Formula	Symmetry	System	Method	Result	experiment
ordered Mg0.5Cd0.5S	P3m1, no. 156	+3% uniaxial strain along [0001]	PBEsol	a 4.038 angstrom; lattice parameter c 6.775 angstrom; density ρ 3.486 g/cm³; average distance from each atom to its closest neighbor 2.481 angstrom; shortest bond length from Mg to its first coordination sphere 2.464 angstrom; longest center-to-vertex distance in the Mg coordination polyhedron 2.474 angstrom	-
ordered Ta0.5Nb0.5N	P-3m1, no. 164	-	PBEsol	a 2.951 angstrom; lattice parameter c 11.07 angstrom; density ρ 12.01 g/cm³; average distance from each atom to its closest neighbor 2.190 angstrom	-
vacancy-ordered double perovskite cesium chlorostannate	Fm-3m, no. 225	at 6 GPa	PBEsol	a 9.565 angstrom; density ρ 4.534 g/cm³; average distance from each atom to its closest neighbor 2.633 angstrom; shortest bond length from Cl to its first coordination sphere 2.419 angstrom; longest center-to-vertex distance in the Cl coordination polyhedron 2.419 angstrom; dilatation ΔV/V -21.00 %	Cs2SnCl6 (K2PtCl6 type (J1_1), Fm-3m) at ambient pressure: a = 10.37 Å
ordered Mg0.5Zn0.5Se	P3m1, no. 156	-1.5% biaxial strain in the (0001) plane	PBEsol	a 4.020 angstrom; lattice parameter c 6.784 angstrom; density ρ 4.331 g/cm³; average distance from each atom to its closest neighbor 2.460 angstrom; shortest bond length from Mg to its first coordination sphere 2.512 angstrom; longest center-to-vertex distance in the Mg coordination polyhedron 2.577 angstrom	-
rock salt barium monoselenide	Fm-3m, no. 225	-	PBEsol	a 6.565 angstrom; density ρ 5.077 g/cm³; average distance from each atom to its closest neighbor 3.283 angstrom; shortest bond length from Se to its first coordination sphere 3.283 angstrom; longest center-to-vertex distance in the Se coordination polyhedron 3.283 angstrom	a = 6.6 Å, density 5.02 g/cm³ (B1)
AlB2N2P	I-4m2, no. 119	-2.4% biaxial strain in the (001) plane	PBEsol	a 2.898 angstrom; lattice parameter c 12.87 angstrom; density ρ 3.305 g/cm³; average distance from each atom to its closest neighbor 1.742 angstrom; shortest bond length from Al to its first coordination sphere 1.855 angstrom; longest center-to-vertex distance in the Al coordination polyhedron 1.855 angstrom	-
cubic diamond (carbon)	-	-	PBEsol	a 3.554 angstrom; density ρ 3.555 g/cm³; average distance from each atom to its closest neighbor 1.539 angstrom; shortest bond length from C to its first coordination sphere 1.539 angstrom; longest center-to-vertex distance in the C coordination polyhedron 1.539 angstrom	a = 3.57 Å (cubic, 298 K), density 3.5 g/cm³ (diamond, CVD)
rock-salt BaS	Fm-3m	at 6 GPa	PBEsol	a 6.130 angstrom; density ρ 4.884 g/cm³; average distance from each atom to its closest neighbor 3.065 angstrom; shortest bond length from S to its first coordination sphere 3.065 angstrom; longest center-to-vertex distance in the S coordination polyhedron 3.065 angstrom; dilatation ΔV/V -9.707 %	BaS (Fm-3m) at ambient pressure: a = 6.386 Å (powder, XRD), density 4.25 g/cm³
L10 CuAu	P4/mmm, no. 123	-	PBEsol	a 2.838 angstrom; lattice parameter c 3.517 angstrom; density ρ 15.27 g/cm³; average distance from each atom to its closest neighbor 2.669 angstrom	a = 2.8, c = 3.67 Å (X-ray diffraction); CuAu (tetra-auricupride, P4/mmm): density 15.03 g/cm³
Au (gold)	Fm-3m, no. 225	at 6 GPa	PBEsol	a 4.038 angstrom; density ρ 19.87 g/cm³; average distance from each atom to its closest neighbor 2.855 angstrom; shortest bond length from Au to its first coordination sphere 2.855 angstrom; longest center-to-vertex distance in the Au coordination polyhedron 2.855 angstrom; dilatation ΔV/V -3.043 %	Au (cubic, Fm-3m) at ambient pressure: a = 4.07 Å; Au (native gold, Fm-3m) at ambient pressure: density 19.3 g/cm³
In3Pd2	P-3m1, no. 164	-	PBEsol	a 4.529 angstrom; lattice parameter c 5.527 angstrom; density ρ 9.425 g/cm³; average distance from each atom to its closest neighbor 2.741 angstrom	a = 4.535, c = 5.512 Å (D5_13)
BaS3 (barium trisulfide)	P-42_1m, no. 113	-2% biaxial strain in the (110) plane	PBEsol	a 6.769 angstrom; lattice parameter c 4.027 angstrom; density ρ 4.205 g/cm³; average distance from each atom to its closest neighbor 2.347 angstrom; shortest bond length from Ba to its first coordination sphere 3.148 angstrom; longest center-to-vertex distance in the Ba coordination polyhedron 3.487 angstrom	unstrained BaS3 (P-421m): a = 6.871, c = 4.168 Å (single crystal, X-ray diffraction), density 3.94 g/cm³ (single crystal, X-ray density, X-ray diffraction)
GaBNAs	P-6m2, no. 187	+1% biaxial strain in the (0001) plane	PBE+D3(BJ)	a 3.326 angstrom; lattice parameter c 6.676 angstrom; density ρ 4.399 g/cm³; average distance from each atom to its closest neighbor 1.921 angstrom; shortest bond length from N to its first coordination sphere 1.921 angstrom; longest center-to-vertex distance in the N coordination polyhedron 1.921 angstrom	-
SnSi3	P3m1	-2.4% biaxial strain in the (0001) plane	r2SCAN	a 3.928 angstrom; lattice parameter c 6.745 angstrom; density ρ 3.739 g/cm³; average distance from each atom to its closest neighbor 2.398 angstrom; shortest bond length from Sn to its first coordination sphere 2.499 angstrom; longest center-to-vertex distance in the Sn coordination polyhedron 2.596 angstrom	-
cubic strontium difluoride	Fm-3m, no. 225	-	PBEsol	a 5.768 angstrom; density ρ 4.349 g/cm³; average distance from each atom to its closest neighbor 2.497 angstrom; shortest bond length from Sr to its first coordination sphere 2.497 angstrom; longest center-to-vertex distance in the Sr coordination polyhedron 2.497 angstrom	a = 5.8 Å (300 K), density 4.277 g/cm³ (fluorite, from X-ray cell)
rock salt yttrium monoantimonide	-	-	PBEsol	a 6.118 angstrom; density ρ 6.109 g/cm³; average distance from each atom to its closest neighbor 3.059 angstrom; average distance from Y to its 6 nearest neighbors 3.059 angstrom	a = 6.165 Å (single crystal, 293 K, single-crystal X-ray diffraction), density 5.97 g/cm³ (cubic)
α-germanium(II) telluride	-	-2% biaxial strain in the (0001) plane	r2SCAN	a 4.103 angstrom; lattice parameter c 11.32 angstrom; density ρ 6.042 g/cm³; average distance from each atom to its closest neighbor 2.786 angstrom; shortest bond length from Te to its first coordination sphere 2.786 angstrom; longest center-to-vertex distance in the Te coordination polyhedron 3.307 angstrom	unstrained GeTe (R3m): a = 4.16, c = 10.677 Å (powder XRD), density 6.14 g/cm³
L12 scandium trialuminide	-	-	PBEsol	a 4.074 angstrom; density ρ 3.092 g/cm³; average distance from each atom to its closest neighbor 2.881 angstrom; average distance from Al to its 12 nearest neighbors 2.881 angstrom	a = 4.103 Å (L12 ordered cubic, 300 K), density 3.032 g/cm³ (X-ray density)
Ti2ZrC3	P-3m1, no. 164	-	PBEsol	a 3.136 angstrom; lattice parameter c 7.642 angstrom; density ρ 5.689 g/cm³; average distance from each atom to its closest neighbor 2.197 angstrom	-
B1 scandium(III) nitride	-	at 6 GPa	PBEsol	a 4.433 angstrom; density ρ 4.495 g/cm³; average distance from each atom to its closest neighbor 2.217 angstrom; shortest bond length from Sc to its first coordination sphere 2.217 angstrom; longest center-to-vertex distance in the Sc coordination polyhedron 2.217 angstrom; dilatation ΔV/V -2.627 %	ScN (cubic, Fm-3m) at ambient pressure: density 4.21 g/cm³ (theoretical (fully dense) density); ScN (rocksalt, Fm-3m) at ambient pressure: a = 4.502 Å
zinc blende indium monophosphide	-	at 2 GPa	PBEsol	a 5.819 angstrom; density ρ 4.914 g/cm³; average distance from each atom to its closest neighbor 2.520 angstrom; shortest bond length from P to its first coordination sphere 2.520 angstrom; longest center-to-vertex distance in the P coordination polyhedron 2.520 angstrom; dilatation ΔV/V -2.757 %	InP (F-43m) at ambient pressure: a = 5.87 Å (300 K); InP (zincblende, F-43m) at ambient pressure: density 4.78 g/cm³
zinc blende mercury(II) telluride	-	-	PBEsol	a 6.526 angstrom; density ρ 7.843 g/cm³; average distance from each atom to its closest neighbor 2.826 angstrom; average distance from Hg to its 4 nearest neighbors 2.826 angstrom	a = 6.434 Å (zincblende), density 8.081 g/cm³ (single crystal, 290 K)
D022 Ga3Nb	-	-	PBEsol	a 3.772 angstrom; lattice parameter c 8.672 angstrom; density ρ 8.129 g/cm³; average distance from each atom to its closest neighbor 2.667 angstrom	a = 3.79, c = 8.731 Å (D022)
δ-Ni2Al3	P-3m1, no. 164	+3% uniaxial strain along [0001]	PBEsol	a 3.981 angstrom; lattice parameter c 5.005 angstrom; density ρ 4.793 g/cm³; average distance from each atom to its closest neighbor 2.443 angstrom; shortest bond length from Ni to its first coordination sphere 2.413 angstrom; longest center-to-vertex distance in the Ni coordination polyhedron 2.726 angstrom	unstrained Ni2Al3 (hexagonal, P-3m1): density 4.76 g/cm³; unstrained Ni2Al3 (δ, hP5, P-3m1): a = 4.04 Å